Within PBE+D3(BJ), the (100) surface of Zn3SSe2 [Cmc21] (5.9 Å film) is found to have an ionisation energy of 6.08 eV. The (110) surface of InAlN2 [I-42d] (10.0 Å film) was studied in PBE0@PBE, where its ionisation energy equals 6.54 eV. Within SCAN, the (11-20) surface of InGaAlAs₃ [P3m1, #156] (10.4 Å film) is found to have an ionisation energy of 5.24 eV. Within r²SCAN, the (10-10) surface of wurtzite CdSe [P63mc] (7.4 Å film) is found to have an ionisation energy of 5.92 eV. In the lab, CdSe (P63mc) shows an ionisation energy of 6.62 eV (photoemission). Within GGA-PBE, the (110) surface of zinc blende BP [F-43m, #216] (14.4 Å film) is found to have an ionisation energy of 5.49 eV. Within r²SCAN, the (11-20) surface of ordered Mg₀.₄Zn₀.₆S [R3m, #160] (7.7 Å film) is found to have an ionisation energy of 6.45 eV. Within DFT-LDA, a sheet of Al₄Ga₂Te₃Se₃ (remark: doubtful) is found to have an ionisation energy of 5.55 eV. Within GGA-PBE, the (100) surface of ordered Zr₀.₅Ti₀.₅O₂ [C2/m, #12] (10.3 Å film) is found to have an ionisation energy of 6.00 eV.